α-AgGaO<sub>2</sub>, +3% shear strain between [11-20] and [0001]
functional: DFT (r2SCAN)
remark: without LO-TO splitting
highest zone-center phonon frequency: 670 cm⁻¹
experiment: unstrained AgGaO2 (3-layer polytype, R-3m): highest zone-centre phonon = 674 cm⁻¹ (powder, Raman)

CaPdAgGa in R3m, rhombohedral
functional: PET-OMAD-S (machine-learned potential)
remark: without LO-TO splitting
highest zone-center phonon frequency: 202 cm⁻¹

YZrSn4 in F-43m
functional: PET-MAD-S 1.6 (machine-learned potential)
volume: 25 Å³ per atom

Cs<sub>2</sub>K<sub>2</sub>Na<sub>3</sub>LiTe<sub>4</sub> in Fmm2, orthorhombic
functional: DFT (r2SCAN)
static dielectric constant: 9

Y<sub>2</sub>AsO<sub>2</sub> in I4/mmm, tetragonal
functional: DFT (LDA)
volume: 17 Å³ per atom

SiN<sub>2</sub> in Pa-3, cubic
functional: DFT (r2SCAN)
lattice constant a: 4.440 Å
density: 4.257 g/cm³
mean distance to the nearest neighbour: 1.612 Å
shortest distance from Si to its first shell of neighbours: 1.893 Å
longest distance from Si to its first shell of neighbours: 1.893 Å
experiment: a = 4.437 Å

Cd<sub>2</sub>Zn<sub>2</sub>SeS<sub>3</sub> in C2, monoclinic
functional: DFT (LDA)
mean electron effective mass: 0.11 electron masses

Hf<sub>2</sub>N<sub>2</sub>S in P-3m1, trigonal, at 4 GPa
functional: DFT (r2SCAN)
change in volume: -2.089 %

In<sub>2</sub>AlGaSe<sub>6</sub> in P1, triclinic, at 6 GPa
functional: TM
computed smallest direct gap: 1.359 eV

TiMo3 in Immm
functional: DFT (PBEsol)
lowest optical phonon at the zone centre (negative if imaginary): 190.1 cm⁻¹

ZnTe in F-43m, +6.75% shear strain between [001] and [110]
functional: DFT (PBEsol)
remark: doubtful
static dielectric constant: 12
experiment: unstrained ZnTe (zincblende, F-43m): static permittivity = 10.1 (single crystal)

Cs<sub>2</sub>SrH<sub>4</sub> in I4/mmm, tetragonal
functional: DFT (PBEsol)
hole mass (harmonic mean over directions): 1.040 m_e
shear modulus (Hill average): 10.23 GPa
Young's modulus (Hill average): 25.21 GPa
elastic constant C11: 36.76 GPa
elastic constant C12: 5.20 GPa

Pb<sub>2</sub>O<sub>3</sub> in P2<sub>1</sub>/c, monoclinic
functional: DFT (r2SCAN)
shortest distance from Pb to its first shell of neighbours: 2.114 Å
longest distance from Pb to its first shell of neighbours: 3.058 Å

W<sub>2</sub>RhNi in Pmm2, orthorhombic
functional: DFT (r2SCAN)
volume: 14 Å³ per atom

Hg<sub>2</sub>Cd<sub>3</sub>S<sub>4</sub>Se in R3m, rhombohedral, +2% biaxial strain in the (0001) plane
functional: DFT (PBEsol)
lowest optical phonon at the zone centre (negative if imaginary): 21.38 cm⁻¹

Ge<sub>2</sub>Sn<sub>2</sub>S<sub>3</sub>Se in Pm, monoclinic
functional: PET-OMat-S (machine-learned potential)
remark: doubtful: it relaxed to a cell whose proportions differ from the given one's by over 8%
volume: 26 Å³ per atom

In<sub>4</sub>Sb<sub>3</sub>Bi in P-43m, cubic
functional: BEEF-vdW
lowest optical phonon at the zone centre (negative if imaginary): 28.76 cm⁻¹

SrMg<sub>5</sub>P<sub>4</sub> in P-3m1, trigonal
functional: DFT (PBEsol)
remark: doubtful: two programs disagree under PBEsol
birefringence (extraordinary less ordinary index): 0.096

CaLa<sub>2</sub>SnO<sub>6</sub> in R3, rhombohedral
functional: DFT (LDA)
hole mass (harmonic mean over directions): 1.459 m_e

HfZrO<sub>4</sub> in Pmn2<sub>1</sub>, orthorhombic
functional: DFT (r2SCAN)
static dielectric constant: 27
experiment: Hf0.5Zr0.5O2 (alloy, Pca21): static permittivity = 33.66 (at 100 kHz, 12 nm ALD ferroelectric film between TiN electrodes, annealed at 500 °C, from butterfly-shaped voltage sweep, capacitance-voltage)

SrPt<sub>3</sub>P in I4mm, tetragonal
functional: DFT (PBEsol)
computed band gap: 0.0 eV
experiment: SrPt3P (P4/nmm): band gap = 0 eV (a metal, no gap)

orthorhombic tridymite (SiO<sub>2</sub>) in C222<sub>1</sub>, orthorhombic, +1% biaxial strain in the (100) plane
functional: PET-OMAD-S+D3(BJ) (machine-learned potential)
energy relative to the unstrained cell: 0.784 meV/atom
mean in-plane stress, positive in tension: 0.859 GPa

Mg<sub>2</sub>Sc<sub>2</sub>MoWO<sub>8</sub> in C2/m, monoclinic, +1.5% uniaxial strain along [010], other dimensions held
functional: hybrid DFT (HSE06)
remark: not the ground state
computed smallest direct gap: 1.934 eV
largest spin moment on one atom: 1.716 μB
energy relative to the unstrained cell: 2.439 meV/atom
uniaxial stress, positive in tension: 4.412 GPa

BiMoN<sub>3</sub> in Cmcm, orthorhombic, -1% biaxial strain in the (001) plane
functional: PET-OMat-S (machine-learned potential)
volume: 14 Å³ per atom